crystal	symmetry	case	method	computed energy gap [eV]	experiment
orthorhombic ordered Sn0.75Ge0.25O2	#65	-	HISS+SOC	4.4	-
tetragonal InWZr2	#123	-	LDA (VWN)	0.0	-
rhombohedral CdPb4Se2Te3	#160	-	r2SCAN0	1.6	-
tetragonal Zn2HgMgTe4	#121	-	r2SCAN+D3(BJ)	1.4	-
tetragonal PtLaGe	#109	-	DFT (PBEsol)	0.0	band gap 0 eV (a metal, no gap)
SiGe	P-4m2	-	optPBE-vdW	0.5	Si0.5Ge0.5 (alloy, amorphous): optical gap 1.43 eV (film, hydrogenated a-Si,Ge:H, about 50 at.% Ge, magnetron sputtered, Tauc plot)
rhombohedral ordered SnS0.5Te0.5	#166	P = 2 GPa	TASK	0.0	-
tetragonal Au2AgLa	#139	fixed LaRhAu2 cell	r2SCAN meta-GGA	0.0	-
PbB2SnO6	R-3	-	r2SCAN0+SOC	5.9	-
rhombohedral ScRbSe2	#166	-	r2SCANh	2.3	-
tetragonal ZnCdMg2Se4	#111	fixed Mg2CdZnS4 cell	DSH	3.9	-
orthorhombic Mg2CaSe3	#71	-	optB86b-vdW	2.2	-
orthorhombic Tl2SCl6	#71	-	HSE06 hybrid DFT	3.0	-
orthorhombic Pb3PtLa2	#44	-	HISS	0.0	-
Na2Li2PtO4	C2/m	-	DFT (PBEsol)	1.5	-
rhombohedral Lu2C3N6	#167	-	HSE06 hybrid DFT	5.4	-